{"compound": "rhombohedral CdZn₄Se₅", "space_group": "#160", "method": "r2SCAN+D3(BJ)", "atomic volume [A^3/atom]": 23.5}
{"compound": "hexagonal Sc₃ZnN", "space_group": "#176", "method": "DFT (LDA)", "theoretical energy band gap [eV]": 0.00}
{"compound": "rhombohedral LaYO₂", "space_group": "#166", "method": "DFT-r2SCAN", "modulus of rigidity (Hill average) [GPa]": 43.67, "VRH Young's modulus [GPa]": 114.3, "C11 [GPa]": 144.7, "C12 [GPa]": 61.68, "C13 [GPa]": 70.29, "C33 [GPa]": 219.2}
{"compound": "orthorhombic Al₂PNbO₈", "space_group": "#65", "method": "DFT-PBEsol", "electron band mass [m_e]": 0.94}
{"compound": "tetragonal LiCd₂GaS₄", "space_group": "#121", "method": "r2SCAN+D4", "atomic volume [A^3/atom]": 22.4}
{"compound": "rhombohedral Cu₂TiBr₆", "space_group": "#148", "method": "DFT-HSE06", "theoretical energy band gap [eV]": 1.58}
{"compound": "tetragonal Au₂HgGeTe₄", "space_group": "#121", "method": "DFT-r2SCAN", "atomic volume [A^3/atom]": 31.7}
{"compound": "tetragonal InAlPSb", "space_group": "#115", "method": "DFT (LDA)", "modulus of rigidity (Hill average) [GPa]": 31.45, "VRH Young's modulus [GPa]": 81.10, "C11 [GPa]": 114.4, "C12 [GPa]": 29.71, "C13 [GPa]": 49.57}
{"compound": "trigonal BaLaZn₂Si₂", "space_group": "#164", "method": "DFT-HSE06", "ΔH_f [eV/atom]": -0.56}
{"compound": "Y2AsO2", "space_group": "I4/mmm", "method": "SCAN+rVV10", "atomic volume [A^3/atom]": 18.0}
{"compound": "cubic CoNiZnSi", "space_group": "#216", "method": "HSE12s", "theoretical energy band gap [eV]": 0.00}
{"compound": "RuB2-type osmium diboride", "system": "pressurized to 3 GPa", "experiment": "OsB2 (Pmmn) at ambient pressure: volume = 9.14 Å³/atom (diffraction)", "method": "revTPSS", "atomic volume [A^3/atom]": 9.0}
{"compound": "Cd3Mg2STe4", "space_group": "Imm2", "method": "DFT-PBEsol", "remark": "doubtful", "mean high-frequency relative permittivity": 6.969, "Tr(κ_L)/3 at 300 K [W m⁻¹ K⁻¹]": 3.549, "lattice thermal conductivity (κ_xx + κ_yy + κ_zz)/3 at 300 K with one isotope per element [W m⁻¹ K⁻¹]": 3.601, "orientationally averaged refractive index in the long-wavelength limit": 2.640}
{"compound": "Nb3Rh", "space_group": "Pm-3n", "system": "+1% uniaxial strain along [110]", "method": "DFT-PBEsol", "average DOS within approximately ±0.2 eV of the Fermi level [states/eV per atom]": 0.790, "energy difference ΔE with respect to the unstrained lattice [meV per atom]": 1.071, "uniaxial normal stress (compression negative) [GPa]": 2.075}
{"compound": "triclinic CuAgAl₂S₂Se₂", "space_group": "#1", "method": "DFT-r2SCAN", "lowest optical phonon frequency at Γ (imaginary shown as negative) [cm⁻¹]": 49.63}
{"compound": "Sn2P2TeSe", "space_group": "Imm2", "method": "DFT-PBEsol", "remark": "without LO-TO splitting", "highest optical phonon frequency at Γ [cm⁻¹]": 491}